Calculated properties

hexagonal Cs6 Mg1 Te4 in P6₃mc
functional: HSE06
theoretical Eg (direct): 2.45 eV

Mg4TeSe3 in Pmn21
functional: HSE06
theoretical Eg (direct): 3.44 eV

Cd2ZnSe3 in Imm2
functional: HSE06
theoretical Eg (direct): 1.67 eV
measured: Cd2ZnSe3 (alloy, P63mc): band gap 1.99 eV (295 K, photoluminescence)

Pb3TiO5 in P21
functional: HSE06
theoretical Eg (direct): 3.82 eV
volumetric mass density: 7.33 g/cm^3
formation energy with respect to competing phases: 19 meV per atom

monoclinic yttrium pentaphosphide (YP₅) in P2₁/m
functional: HSE06
theoretical Eg (direct): 1.36 eV

ScInS3 in I41md
functional: r2SCAN
theoretical Eg (direct): 1.33 eV

orthorhombic ordered Mg₀.₇₅Cd₀.₂₅O in Pmn2₁
functional: HSE06
theoretical Eg (direct): 3.86 eV
theoretical band gap with SOC: 3.74 eV
volumetric mass density: 4.04 g/cm^3
formation energy with respect to competing phases: 76 meV per atom

monoclinic K1 S2 Sb1 in C2/c
functional: HSE06
theoretical Eg (direct): 2.23 eV
theoretical band gap with SOC: 2.13 eV
measured: band gap 1.67 eV (polycrystal, 300 K, database entry flagged as not calculated)

trigonal Ge3 Se1 Te2 in P-3m1
functional: HSE06
theoretical Eg (direct): 0.42 eV

monoclinic K1 Se2 Tl3 in C2/m
functional: HSE06
theoretical Eg (direct): 1.39 eV
theoretical band gap with SOC: 0.41 eV

NaYIrO4 in Pnma
functional: r2SCAN
theoretical Eg (direct): 0.22 eV

monoclinic Cu1 Pr1 S2 in P2₁/c
functional: HSE06
remark: 4f levels left out
theoretical Eg (direct): 2.04 eV

orthorhombic Ag1 Ga1 Te3 Zn1 in C222₁
functional: HSE06
theoretical Eg (direct): 1.46 eV
theoretical band gap with SOC: 1.19 eV

monoclinic Ho2 Mg1 O6 Ti1 in P2₁/c
functional: HSE06
remark: 4f levels left out
theoretical Eg (direct): 5.14 eV

monoclinic Cu3 P1 S1 Se3 in Cm
functional: HSE06
theoretical Eg (direct): 1.29 eV
theoretical band gap with SOC: 1.10 eV

Ge(SeO3)2 in P21/c
functional: HSE06
theoretical Eg (direct): 5.79 eV
theoretical band gap with SOC: 5.76 eV
volumetric mass density: 4.20 g/cm^3
formation energy with respect to competing phases: -66 meV per atom
measured: band gap 5.27 eV (powder, optical diffuse reflectance), density 4.336 g/cm³ (α, monoclinic, single crystal, X-ray density from lattice parameters)

CaGeBr4 in R-3m
functional: HSE06+D3
theoretical Eg (direct): 3.29 eV
theoretical band gap with SOC: 2.94 eV
volumetric mass density: 4.02 g/cm^3
formation energy with respect to competing phases: 15 meV per atom

monoclinic I4 Na1 Y1 in P2/c
functional: HSE06
theoretical Eg (direct): 3.99 eV

monoclinic bismuth disulfide (BiS₂) in C2/m
functional: HSE06
theoretical Eg (direct): 1.90 eV
theoretical band gap with SOC: 1.19 eV
measured: band gap 1.1 eV (monoclinic high-pressure phase, powder, UV-Vis-NIR spectroscopy)

tetragonal As4 In2 Si1 Zn1 in I-42m
functional: HSE06
theoretical Eg (direct): 1.17 eV
theoretical band gap with SOC: 1.06 eV

monoclinic Al1 Ca1 O5 Ta1 in C2/c
functional: HSE06
theoretical Eg (direct): 5.65 eV

tetragonal ordered BeGe₀.₅Si₀.₅P₂ in I-4
functional: r2SCANh
theoretical Eg (direct): 2.00 eV
theoretical band gap with SOC: 1.57 eV
volumetric mass density: 2.96 g/cm^3
formation energy with respect to competing phases: 0 meV per atom

monoclinic Pb2 Se4 Si1 in P2₁/c
functional: HSE06
theoretical Eg (direct): 2.45 eV
theoretical band gap with SOC: 2.16 eV

orthorhombic Ga1 Li3 O5 Si1 in Pna2₁
functional: HSE06
theoretical Eg (direct): 5.89 eV